Computed values

Calculations on Al replacing Ga (site 1 of 5) in monoclinic ordered GaP₀.₄As₀.₆ (space group Cm) (1 of 15 replaced) with PBE0@PBE yield a calculated max. energy gap near E_F of 2.518 eV and a calculated electronic gap between occupied and empty levels of 2.518 eV. Measurements on undoped GaP0.4As0.6 (alloy, F-43m) find a band gap of 1.91 eV (300 K).
Calculations on a neutral C-on-Si antisite (site 1 of 2) in trigonal C₂SiTi (space group P3m1) (32-site supercell) with DFT-HSE06 yield a calculated max. energy gap near E_F of 1.706 eV and a calculated electronic gap between occupied and empty levels of 1.706 eV.
Calculations on HfGeZrTiO8 (space group Pm) with LAK yield a calculated max. energy gap near E_F of 2.563 eV and a calculated electronic gap between occupied and empty levels of 2.563 eV.
Calculations on Ga replacing Si (next to 2 Ge and 2 Si) in monoclinic Ge₇Si₅ (space group C2) (20% Ga substitution) with r2SCAN+rVV10 yield a calculated max. energy gap near E_F of 0.577 eV and a calculated electronic gap between occupied and empty levels of 0.000 eV.